DFT-r2SCAN predicts that Ca4N9Ti5 (C2/m, no. 12) has an incompressibility of 148 GPa.
DFT-r2SCAN predicts that IPPt2 (P-4m2, no. 115) has an incompressibility of 97 GPa.
DFT-r2SCAN gives AlMg2N4Ta (Pc, no. 7) an incompressibility of 149 GPa.
DFT-r2SCAN predicts that Mg3O11Ta6 (P-3m1, no. 164) has an incompressibility of 204 GPa.
DFT-r2SCAN predicts that BaSr2PbTe4 (Cmmm) has an incompressibility of 35 GPa.
r2SCAN+rVV10 predicts that GeSbTe (P-3m1) has an incompressibility of 24 GPa.
r2SCAN+U gives Cu3K5O4 (P21, no. 4) an incompressibility of 26 GPa.
r2SCAN+rVV10 gives CsNd4Rb2Te8Tl (C2/m, no. 12) an incompressibility of 31 GPa.
r2SCAN+rVV10 gives BiScSe3 (P21/m, no. 11) an incompressibility of 38 GPa.
r2SCAN+U gives CdV2O4 (I41/a) an incompressibility of 174 GPa.
r2SCAN+rVV10 predicts that In2N2Na (R-3m, no. 166) has an incompressibility of 73 GPa.
DFT-r2SCAN predicts that C40 TaSi2 (P6422) has an incompressibility of 196 GPa. As measured, it has a bulk modulus of 192.5 GPa (295 K, resonant ultrasound spectroscopy).
DFT-r2SCAN predicts that BeCaGe (P63/mmc, no. 194) has an incompressibility of 64 GPa.
DFT-PBEsol gives N4O3Ti5 (C2/m, no. 12) an incompressibility of 214 GPa.
r2SCAN+U predicts that YWO4 (Cmmm) has an incompressibility of 195 GPa.
DFT-PBEsol gives cubic SbTi3 an incompressibility of 130 GPa.
DFT-r2SCAN predicts that BaCsP (F-43m, no. 216) has an incompressibility of 22 GPa.
DFT-r2SCAN predicts that NaSe2Zr (R-3m, no. 166) has an incompressibility of 54 GPa.
DFT-r2SCAN predicts that BFe3GaMn3Si (P-6, no. 174) has an incompressibility of 146 GPa.
r2SCAN+U predicts that CuDy2KO4 (P-3m1, no. 164) has an incompressibility of 103 GPa.
r2SCAN+rVV10 gives AgAlRb2Sb2 (Ibam, no. 72) an incompressibility of 25 GPa.
r2SCAN+U predicts that Cu2Lu2O5 (Pna21, no. 33) has an incompressibility of 139 GPa.
r2SCAN+rVV10 gives As3In5S3 (Pmm2, no. 25) an incompressibility of 37 GPa.
DFT-r2SCAN predicts that beta-MoO4Zn has an incompressibility of 148 GPa.
DFT-r2SCAN gives H4LiY (I41/a, no. 88) an incompressibility of 47 GPa.
r2SCAN+U gives Ba16Mn8O25 (P2, no. 3) an incompressibility of 77 GPa.
DFT-r2SCAN predicts that CsCdBr2Cl (P4/mmm) has an incompressibility of 31 GPa.
r2SCAN+U predicts that Li2CrO3 (Fddd) has an incompressibility of 127 GPa.
DFT-PBEsol gives ScHfAu4 (C2/m) an incompressibility of 159 GPa.
r2SCAN+U gives MoNb2O3 (P4/mmm, no. 123) an incompressibility of 247 GPa.
DFT-r2SCAN gives Re2IrB6 (Pmmn) an incompressibility of 318 GPa.
r2SCAN+U gives CaO8Ti4 (P-1, no. 2) an incompressibility of 90 GPa.